| compound | symmetry | system | method | cell volume per atom [Å3/atom] | expt. |
|---|---|---|---|---|---|
| tetragonal Ba2InSbO6 | P4/mmm | - | PBEsol | 14.3 | - |
| hexagonal CoAg | P63/mmc | spins ferromagnetic | PBEsol | 13.8 | - |
| rhombohedral ScCdInO4 | R3m | - | SevenNet-0 (machine-learned potential) | 14.2 | - |
| YPb2NbO6 | P4/mmm | - | r2SCAN | 14.7 | - |
| orthorhombic hafnium silicate | Ima2 | at 3 GPa | r2SCAN | 18.5 | HfSiO4 (I41/amd) at ambient pressure: volume = 10.73 Å³/atom (diffraction) |
| K2NiF4-type Sr2ZrO4 | - | - | revTPSS | 15.6 | - |
| rhombohedral GaBAs2 | R3m | +2% biaxial strain in the (10-10) plane | PBEsol | 18.7 | - |
| monoclinic TaNbBi2 | C2 | - | PBE | 23.3 | - |
| rhombohedral lead zirconate | R3m | - | r2SCAN | 14.7 | PbZrO3 (Pbam): volume = 14.25 Å³/atom (300 K, diffraction) |
| orthorhombic PtNiSi2 | Pmc21 | at 10 GPa | PBE | 13.1 | - |
| orthorhombic WMoO6 | Amm2 | -2% biaxial strain in the (001) plane | revPBE | 14.6 | - |
| Zn2MgWO6 | I4/m | - | LDA+U | 10.4 | - |
| hexagonal HgCdTe2 | P63mc | - | PBE | 36.6 | - |
| Al12P6BiSb4As | Cm | - | PBEsol | 24.3 | - |
| B1 strontium selenide | - | - | r2SCAN | 30.9 | volume = 30.23 Å³/atom (diffraction) |
| orthorhombic ZrTi3O8 | C222 | - | MACE-MPA-0 (machine-learned potential) | 12.6 | - |